Relaxed structures from a DFT study of BP (F-43m) with Ge on 6.25% of the P sites (2.7×10²¹ cm⁻³); periodic array of neutral dopants, at the undoped r2SCAN lattice

They can include metastable forms, forms that only their symmetry keeps from distorting, and reference structures, such as a clean host or a free molecule. Many lattices were held, and may come from another functional.

A doped cell (GeB16P15), relaxed in r2SCAN on the undoped crystal's lattice:
{"group": "I-43m", "cell": {"a": 9.072}, "sites": [["B", "8c", 0.1308, 0.1308, 0.8692], ["B", "24g", 0.1239, 0.1239, 0.3749], ["Ge", "2a", 0, 0, 0], ["P", "6b", 0, 0, 0.5], ["P", "24g", 0.001, 0.2508, 0.7492]]}
